## Co3PtNi3 in P63/m, (0001) surface, 4.1 Å film
DFT-HSE06 results
calculated band gap: 0.0 eV

## orthorhombic lithium lanthanum germanide LiLaGe₂ in Pnma
r2SCAN+SOC results
density of states within about 0.4 eV of the Fermi level: 0.252 states/eV per atom

## orthorhombic intermetallic Pd₅Au₂Cu in Pbam
r2SCAN+rVV10 results
density of states within about 0.4 eV of the Fermi level: 0.971 states/eV per atom

## tetragonal Zn₂SiO₄ (zinc silicate) in I4̄2m, (100)-oriented surface, thickness t = 4.7 Å
DFT-r2SCAN results
mean distance to the nearest neighbour: 1.688 Å
distance between the film's outermost nuclei: 4.358 Å
shortest distance between two atoms: 1.597 Å

## V4Pt5Au in P4/mmm
DFT (LDA) results
density of states within about 0.2 eV of the Fermi level: 0.720 states/eV per atom

## FeCoHfSi2 in I-4m2, (100) surface, 5.6 Å film
HISS results
calculated band gap: 0.0 eV

## tetragonal perovskite SnTiO₃ in P4mm, Cu substituting for Sn, substituted fraction x = 1/8
DFT-HSE06 results
calculated widest gap near the Fermi level: 2.014 eV
calculated gap between filled and empty levels: 2.014 eV
net spin moment of the cell: 1 μB
largest spin moment on one atom: 0.708 μB
experiment: undoped SnTiO3 (R-3): band gap = 1.82 eV (powder, diffuse reflectance)

## intermetallic Ca₂RhZn₃, slab cut parallel to the (101̄0) plane, approximately 9 Å thick, indexed in the ordered unit cell, with Ba on the outermost Ca sites
DFT-HSE06 results
density of states within about 0.2 eV of the Fermi level: 0.479 states/eV per atom

## monoclinic CaYO₂Cl in C2/m, I substituting for Cl, substituted fraction x = 1/6
DFT-HSE06 results
calculated widest gap near the Fermi level: 5.517 eV
calculated gap between filled and empty levels: 5.517 eV

## rhombohedral intermetallic V₂Mo₂Al₃ in R3̄m, neutral Mo on the Al site (14-fold site), 28 atoms/cell
DFT-r2SCAN results
remark: doubtful: the result may have an error that comes from the set-up or the analysis
mean outward shift of the defect site's first shell of neighbours: -0.003 Å

## trigonal calcium gold arsenide CaAuAs in P31m
DFT-PBEsol results
density of states within about 0.4 eV of the Fermi level: 0.139 states/eV per atom

## Sc3RuPt2 in P-3m1, (10-10) surface, 7.9 Å film
DFT-r2SCAN results
surface energy: 1.7 J/m2

## trigonal titanium tin sulfide TiSn₂S₆ in P3̄1m
DFT (LDA) results
energy of formation: -0.7 eV/atom

## TaNbB2 in P4/mmm
MS-PBEl results
density of states within about 0.4 eV of the Fermi level: 0.205 states/eV per atom
energy of mixing from TaB and NbB in the Fm-3m structure: -1.831 meV/atom

## monoclinic In₂Al₂BAs₅ in Cm
DFT-r2SCAN results
energy of formation: -0.3 eV/atom

## SrTl2O2 in R-3m, In substituting for Tl, 1 in 14
HSE06+D3(BJ) results
substitution energy: -0.1 eV

## cesium rubidium scandium fluoride Cs₂RbScF₆, slab cut parallel to the (110) plane, approximately 13 Å thick, indexed in the ordered unit cell, with Br on the outermost F sites
HISS+SOC results
calculated band gap: 3.7 eV

## Be2Hf in P6/mmm
DFT-HSE06 results
density of states within about 0.2 eV of the Fermi level: 0.397 states/eV per atom
mean Fermi velocity: 6.801 10⁵ m/s

## rhombohedral intermetallic Sc₄Rh₂CuZn in R3̄m, (101̄0)-oriented surface, thickness t = 6.6 Å
MACE-MPA-0 (machine-learned potential) results
surface energy: 1.4 J/m2

## orthorhombic magnesium cadmium oxide MgCd₂O₃ in Cmc2₁, (100)-oriented surface, thickness t = 15.8 Å
sX-LDA results
ionization energy: 6.7 eV

## rhombohedral scandium sulfide Sc₃S₂ in R3̄m, (112̄0)-oriented surface, thickness t = 7.1 Å
DFT-PBEsol results
work function: 3.2 eV

## MgCuAgTiS4 in I-4
DFT-PBEsol results
transverse speed of sound in a polycrystal: 2.022 km/s
elastic Debye temperature: 248.9 K

## tetragonal intermetallic Y₄AuAl₃ in P4/mmm, neutral native Y interstitial, vs. pure elements, 32 atoms/cell
PET-MAD-S 1.6 (machine-learned potential) results
defect formation energy: 3.2 eV

## triclinic zirconium tantalum aluminum carbide ZrTa₂AlC₄ in P1
N12 results
volume: 11 Å³/atom